Computed values

stannite-type Cu2ZnGeSe4, -1% (001) biaxial strain | LDA | V/N 21 A^3/atom [experimental value: unstrained Cu2ZnGeSe4 (I-42m): volume = 21.73 Å³/atom (diffraction)]
TiVGe (P4/nmm) | PET-MAD-S 1.6 (machine-learned potential) | V/N 15 A^3/atom
francium rubidium hydride (Fr2RbH3) (I4/mmm, tetragonal), -3% (100) biaxial strain | PBEsol | V/N 29 A^3/atom
strontium nickel copper antimonide (Sr2NiCuSb2) (P-6m2, hexagonal) | r2SCAN | V/N 26 A^3/atom
Cs2 S1 Sb2 Se3 (P1, triclinic) | HSE06 | V/N 41 A^3/atom
InAl5As6 (C222) | optPBE-vdW | V/N 25 A^3/atom
As1 La1 Sb1 (P-6m2, hexagonal) | r2SCAN | V/N 28 A^3/atom
Ga2Te5 (I4/m), +2.25% uniaxial strain along [100] | LDA | V/N 30 A^3/atom
fluorite-type PtAl2 (Fm-3m, cubic), -2.4% [001] uniaxial strain | OFR2 | V/N 17 A^3/atom [experimental value: unstrained PtAl2 (Fm-3m): volume = 17.20 Å³/atom (diffraction)]
ZrSn2S5Se (P3m1), +1.6% biaxial strain in the (0001) plane | LDA | V/N 22 A^3/atom
Ge6SiO8 (F-43m) | HSE06 | V/N 16 A^3/atom
Y-Zn-Al compound Y3Zn2Al (P4/mmm, tetragonal) | r2SCAN | V/N 23 A^3/atom
ordered Ba0.25Sr0.75Te (Cmmm, orthorhombic) | r2SCAN | V/N 39 A^3/atom
Bi1 S1 Te1 (C2/m, monoclinic), +3.6% [010] uniaxial strain | PET-OMAD-S (machine-learned potential) | V/N 30 A^3/atom
ZnGaAsS (R3m), +1.5% biaxial strain in the (0001) plane | r2SCAN | V/N 22 A^3/atom
potassium yttrium lutetium telluride (K3YLu2Te6) (C2/m, monoclinic) | r2SCAN | V/N 35 A^3/atom
O4 Sb1 V1 (I4_1/amd, tetragonal) | LDA | V/N 13 A^3/atom
Ge1 Nb1 Si7 W3 (P4mm, tetragonal) | rVV10 | V/N 14 A^3/atom
C3 Ge1 Si4 (I-42m, tetragonal), under 5 GPa | HSE06 | V/N 12 A^3/atom
nickel boride (NiB) (I4_1/amd, tetragonal) | SCAN | V/N 8 A^3/atom [experimental value: NiB (Cmcm): volume = 8.02 Å³/atom (diffraction)]
stannite Cu2MnSnSe4 (I-42m, tetragonal) | N12 | V/N 23 A^3/atom
NbMo2Ru (Ama2) | PET-OMAD-S (machine-learned potential) | V/N 16 A^3/atom
zinc aluminum tin antimonide (ZnAl2SnSb4) (I-42m, tetragonal) | PET-OMAD-S (machine-learned potential) | V/N 30 A^3/atom
rubidium sodium rhodium fluoride (Rb2NaRhF6) (Fm-3m, cubic) | LDA | V/N 14 A^3/atom [experimental value: volume = 15.31 Å³/atom (diffraction)]